1. Li₂TlBr₂Cl (P4̄m2): r2SCAN meta-GGA formation energy -1.58 eV/atom
2. Pt₂Te₃ (Immm), spin polarization neglected: optB86b-vdW average volume per atom 25.0 A^3/atom [lab value: Pt2Te3 (R-3m): volume = 23.54 Å³/atom (diffraction)]
3. Ta₃Os₃Be₂Si (P6̄2m): r2SCAN meta-GGA formation energy -0.58 eV/atom
4. BaInO₂Cl (P4mm): r2SCAN+rVV10 theoretical density 5.08 g/cm^3, E_hull (compound itself excluded from the hull) 217 meV per atom, cohesive energy Ec 4.65 eV/atom
5. PtSnBr₆ (R3): HSE06 hybrid DFT computed energy gap 1.50 eV
6. Co₂V₂O₇ (C2/c): r2SCAN+U largest atomic magnetic moment 2.53 μ_B, magnetization 0.00 T, energetic preference for ferromagnetism over the lowest-lying alternative ordering -3.5 meV per magnetic atom
7. RbFeCl4 (I-42m): r2SCAN+rVV10 net spin moment 0.83 μB/atom
8. BaSn₂As₂ (P6₃/mmc), spin polarization neglected: r2SCAN meta-GGA modulus of rigidity 29 GPa, elastic modulus (E) 70 GPa